GFN1-xTB (tight binding) run on InGa2P3 (space group I-4m2) finished: elastic constant C44 = 45.12 GPa, Poisson's ratio (Hill average) = 0.292, Vickers hardness (empirical estimate) = 5.273 GPa, longitudinal speed of sound in a polycrystal = 5.380 km/s, transverse speed of sound in a polycrystal = 2.918 km/s, elastic Debye temperature = 338.8 K
GW (G₀W₀@PBE) run on 2H-YCuO2 (space group P63/mmc), at 12 GPa finished: calculated smallest direct gap = 3.713 eV
SCAN run on B2 AuZn (remark: doubtful) finished: mean Fermi velocity = 15.76 10⁵ m/s
SevenNet-0 (machine-learned potential) run on CuBaH3 (space group Pm-3m) finished: bulk modulus = 60 GPa
r²SCAN run on Ga3Al3N5P (space group P3m1) finished: volume = 12.2 Å³ per atom
PET-OMat-S (machine-learned potential) run on InGaN2 (space group P3m1), [11-20], [1-100] shear strain component = +1.5% finished: energy relative to the unstrained cell = 0.720 meV/atom, shear stress = 1.105 GPa
GW (G₀W₀@PBE) run on Y2O3 (space group P6/mmm) finished: calculated band gap = 3.46 eV; vs experiment: Y2O3 (Ia-3): band gap = 5.8 eV
PET-MAD-S 1.6 (machine-learned potential) run on BePbAs2 (space group R3m) finished: volume = 23.8 Å³ per atom
PBE0@PBE run on InTe, 2D slab, biaxial in-plane strain ε = -2% finished: electron affinity = 3.29 eV
rev-vdW-DF2 run on CuInSb (space group I4mm) finished: formation energy = 0.15 eV per atom
revPBE run on V3PdCu3Mg (space group P4mm) finished: volume = 14.2 Å³ per atom
GGA-PBEsol run on β-Si3N4 (space group P63/m) finished: lattice constant a = 7.621 Å, lattice constant c = 2.908 Å, density = 3.185 g/cm³, mean distance to the nearest neighbour = 1.735 Å, shortest distance from Si to another atom = 1.732 Å; vs experiment: a = 7.607, c = 2.911 Å, density = 3.1 g/cm³ (β, ceramic, hot-pressed)
MACE-MPA-0 (machine-learned potential) run on Hf4NbN5 (space group R-3m) finished: lowest optical phonon at the zone centre (negative if imaginary) = 69.70 cm⁻¹
PET-MAD-S 1.6+D3(BJ) (machine-learned potential) run on KYS2 (space group R-3m) finished: formation energy = -2.31 eV per atom
LAK run on Ti6CN5 (space group P2/m), [010] axis strained uniaxially by +1.5% finished: calculated band gap = 0.00 eV
GGA-PBE run on AlN, +1% biaxial strain parallel to (0001) finished: energy relative to the unstrained cell = 2.851 meV/atom, mean in-plane stress, positive in tension = 4.289 GPa